Simulation summary

Crystal & Space group & System & observed & Functional & Remark & Result \\
\hline
Ba$_{2}$TiSnO$_{6}$ & P4/mmm & -0.8% isotropic strain within the (100) plane & - & GGA-PBEsol & - & energy relative to the unstrained cell 1.982 meV/atom; mean in-plane stress, positive in tension -2.753 GPa \\
Pd3As & I-4 & - & - & LDA & - & density of states within about 0.4 eV of the Fermi level 0.416 states/eV per atom \\
BiSbTe$_{3}$ & - & atomically thin sheet, +1.5% equibiaxial in-plane strain & - & GGA-PBEsol & - & ionization potential 5.20 eV \\
HfZrS$_{4}$ & - & atomically thin sheet & - & GGA-PBE & - & ionization potential 6.45 eV \\
rock-salt NaH & - & - & refractive index 1.47 (at 589 nm, 298 K) & PBE+D4 & - & mean electronic relative permittivity 3.119; long-wavelength refractive index (mean over directions) 1.766; birefringence (extraordinary less ordinary index) 0.000 \\
MoOSe & P4/nmm & - & - & HSEsol & - & computed band gap 0.00 eV \\
Mo$_{2}$Se$_{3}$Te & P3m1 & -1% strain applied along the [11$\bar{2}$0] axis & - & PBE+D3(BJ) & - & hole mass (harmonic mean over directions) 1.230 m_e; energy relative to the unstrained cell 1.144 meV/atom; uniaxial stress, positive in tension -1.698 GPa \\
Ge2Mn2O5 & P-3m1 & - & - & LDA & - & density of states within about 0.2 eV of the Fermi level 0.469 states/eV per atom; spin polarisation near the Fermi level -68.39 %; largest spin moment on one atom 2.506 μB \\
PdGe2 & I4/mcm & - & - & WC & - & volume 16.9 Å³/atom \\
SiO$_{2}$ & Imma & -0.8% isotropic strain within the (100) plane & unstrained SiO2 (P3221): volume 12.58 Å³/atom (298 K, diffraction) & CHGNet 0.3.0 (machine-learned potential) & - & volume 18.8 Å³/atom \\
SiCO$_{4}$ & P2 & -1.2% isotropic strain within the (010) plane & - & CHGNet 0.3.0 (machine-learned potential) & - & energy relative to the unstrained cell 2.043 meV/atom; mean in-plane stress, positive in tension -2.577 GPa \\
PdNiGeSi & P2$_{1}$/m & - & - & GGA-PBE & doubtful: it includes the strain energy of another functional's geometry & formation energy -0.42 eV/atom \\